First-principles data

Task: estimate the EAM (force field) result for Ti2PdNi3Al2 [P3m1, no. 156].
Answer: average volume per atom 15.5 A^3/atom

Q: What does DFT-PBEsol give for tapiolite iron(II) tantalate?
A: The average volume per atom is 11.4 A^3/atom.
Experimentally, FeTa2O6 (P42/mnm) has a volume of 11.52 Å³/atom (diffraction).

Q: What does r2SCAN+D4 give for Cd2HgSe3 [P3m1]?
A: The average volume per atom is 28.9 A^3/atom.

Q: What does PET-OMat-S (machine-learned potential) give for TaZnPd6 [P-6m2, no. 187]?
A: The average volume per atom is 15.3 A^3/atom.

Task: estimate the DFT-PBEsol result for SiC2N4 [Pn-3m].
Answer: average volume per atom 21.3 A^3/atom

Task: estimate the TM result for AgAu2InSb2 [P-4m2, no. 115].
Answer: average volume per atom 23.1 A^3/atom

Q: What does PET-MAD-S 1.6 (machine-learned potential) give for RbCaSbBr6 [P312, no. 149]?
A: The average volume per atom is 39.7 A^3/atom.

Q: What does DFT (r2SCAN) give for In5Te6 [C2/m, no. 12] ((010) plane strained biaxially by -3%)?
A: The average volume per atom is 30.1 A^3/atom.